DFT results

CoTaAg2 (space group Imm2, orthorhombic), at 3 GPa by PBEsol -> lattice constant a 3.458 Å, lattice constant b 4.323 Å, lattice constant c 7.991 Å, density 12.66 g/cm³, mean distance to the nearest neighbour 2.548 Å, mean distance from the Co site to its 10 nearest neighbours 2.705 Å
marcasite RuP2, -3% biaxial strain in the (100) plane by PBEsol -> lowest optical phonon at the zone centre (negative if imaginary) 186.9 cm⁻¹
CaMn2Sb2 (space group P-3m1, trigonal) by BLYP -> net moment 0.00 μB per atom
TiVCo2 (space group Pmm2), +1.2% biaxial strain in the (001) plane by PBE -> lattice constant a 2.736 Å, lattice constant b 4.202 Å, lattice constant c 4.374 Å, density 7.156 g/cm³, mean distance to the nearest neighbour 2.494 Å, shortest distance from Ti to its first shell of neighbours 2.491 Å
α-NaBH4 (space group F-43m) by PBEsol -> static permittivity 7.6
Tl2SnCl6 (space group Fm-3m, cubic) by PBE -> volume 30.1 Å³ per atom [experiment: volume = 27.53 Å³/atom (diffraction)]
PbTi2SnO6 (space group P4mm, tetragonal), +1.5% biaxial strain in the (110) plane by r2SCAN (remark: doubtful) -> mean electron mass 1.08 electron masses
In2Ga2AlP5 (space group R3m) by MACE-MPA-0 (machine-learned potential) -> lowest optical phonon at the zone centre (negative if imaginary) 45.55 cm⁻¹
ordered W0.5Mo0.5N (space group P-3m1, trigonal), +1% uniaxial strain along [0001] by PBE -> mean transverse strain -0.251 %
AlGa3O6 (space group R3), -1.6% biaxial strain in the (10-10) plane by PBEsol (remark: doubtful) -> hole mass (harmonic mean over directions) 1.500 m_e
Zr3SSe5, nanosheet, on the lattice of Pt3SSe5 by PBE -> electron affinity 5.18 eV
HgI2, sheet by HSE06 -> electron affinity 4.82 eV